First-principles data

Formula, Symmetry, Case, Method, Remark, Result, experiment
Ga2BP3, Cc, -, PET-OMAD-S (machine-learned potential), -, shear modulus (Hill average) 63.87 GPa; Young's modulus (Hill average) 158.0 GPa; Poisson's ratio (Hill average) 0.237; Vickers hardness (empirical estimate) 9.644 GPa; longitudinal speed of sound in a polycrystal 6.784 km/s; transverse speed of sound in a polycrystal 3.982 km/s, -
Ga2PAs, R3m, -, PBE, -, shear modulus (Hill average) 45.66 GPa; Young's modulus (Hill average) 112.0 GPa; elastic constant C11 136.4 GPa; elastic constant C12 38.16 GPa; elastic constant C13 30.01 GPa, -
NaAg3I4, P-43m, -, PET-MAD-S 1.6 (machine-learned potential), -, shear modulus (Hill average) 3.35 GPa; Young's modulus (Hill average) 9.58 GPa; elastic constant C11 24.55 GPa; elastic constant C12 21.42 GPa; elastic constant C44 5.55 GPa, -
ordered Zr0.5Ti1.5NbN3, P4/mmm, -, PET-OMat-S (machine-learned potential), -, shear modulus (Hill average) 128.1 GPa; Young's modulus (Hill average) 330.5 GPa; elastic constant C11 436.4 GPa; elastic constant C12 229.5 GPa; elastic constant C13 130.4 GPa; elastic constant C33 510.1 GPa, -
TaVN2, P-6m2, -, PET-OMAD-S (machine-learned potential), -, shear modulus (Hill average) 215.4 GPa; Young's modulus (Hill average) 525.1 GPa; elastic constant C11 577.0 GPa; elastic constant C12 159.4 GPa; elastic constant C13 148.6 GPa; elastic constant C33 749.6 GPa, -
ordered AlSb0.25As0.75, P-43m, on the lattice of Ga4SbAs3, PET-MAD-S 1.6+D3(BJ) (machine-learned potential), -, shear modulus (Hill average) 36.94 GPa; Young's modulus (Hill average) 93.46 GPa; elastic constant C11 98.89 GPa; elastic constant C12 49.96 GPa; elastic constant C44 48.70 GPa; Poisson's ratio (Hill average) 0.265, -
Ga2AlSb3, P3m1, -, PBEsol, -, shear modulus (Hill average) 30.34 GPa; Young's modulus (Hill average) 76.35 GPa; elastic constant C11 98.70 GPa; elastic constant C12 33.50 GPa; elastic constant C13 26.28 GPa, -
copper indium diselenide (CuInSe2), P3m1, -, PBE, doubtful, shear modulus (Hill average) 17.60 GPa; Young's modulus (Hill average) 47.16 GPa; elastic constant C11 76.99 GPa; elastic constant C12 42.36 GPa; elastic constant C13 27.66 GPa; elastic constant C33 91.32 GPa, "CuInSe2 (I-42d): shear modulus 21.81 GPa (polycrystal, 295 K, from pulse-echo speeds of sound); CuInSe2 (chalcopyrite, I-42d): Young's modulus 68.8 GPa (ultrasound)"